Computed values

zinc-blende GeC, ε_[111] = +3.6%, uniaxial | PBE | volume: 12.6 Å³ per atom
GeSi₂ (space group Imm2) | PBEsol | volume: 20.8 Å³ per atom
osbornite (TiN), ε_[111] = -1.2%, uniaxial | SevenNet-0 (machine-learned potential) | volume: 9.6 Å³ per atom [experiment: unstrained TiN (Fm-3m): volume = 9.51 Å³/atom (diffraction)]
PbV₂O₆ (space group Pnma) | PET-OMat-S (machine-learned potential) | volume: 13.3 Å³ per atom
B1 NaBr | PBE+D3 | volume: 26.6 Å³ per atom [experiment: volume = 26.64 Å³/atom (diffraction)]
cubic Laves phase YCo₂ | CHGNet 0.3.0 (machine-learned potential) | volume: 15.3 Å³ per atom [experiment: volume = 15.65 Å³/atom (diffraction)]
α-CsCl, biaxial ε_∥ = +0.75%, (111) plane | r2SCAN | volume: 35.8 Å³ per atom [experiment: unstrained CsCl (Pm-3m): volume = 35.04 Å³/atom (diffraction)]
Sc₂RuFeO₆ (space group R3) | SevenNet-0 (machine-learned potential) | volume: 11.4 Å³ per atom
Hf3Zr2N5 (space group R-3m), at 4 GPa | PET-OMAD-S (machine-learned potential) | volume: 11.4 Å³ per atom
CaRe2PAs (space group P3m1), at 4 GPa | PET-OMat-S (machine-learned potential) | volume: 18.5 Å³ per atom
BiO2 (space group P42/mnm), at 4 GPa | LAK | volume: 15.4 Å³ per atom [experiment: BiO2 (P21/m) at ambient pressure: volume = 23.80 Å³/atom (298 K, diffraction)]
ordered Zr₀.₂₅Hf₀.₇₅O₂ (space group P-4m2), under an applied pressure of 12 GPa | PBE | volume: 13.4 Å³ per atom
Nb₃ZrO₈ (space group Cmmm), biaxial ε_∥ = +1.2%, (010) plane | PBEsol | volume: 10.4 Å³ per atom
HfNb7N8 (space group P2/m) | PBEsol | volume: 10.6 Å³ per atom
GaBNP (space group P3m1) | PBE+D4 | volume: 11.8 Å³ per atom
ordered AlAs₀.₈Sb₀.₂ (space group R3m) | PBEsol | volume: 24.8 Å³ per atom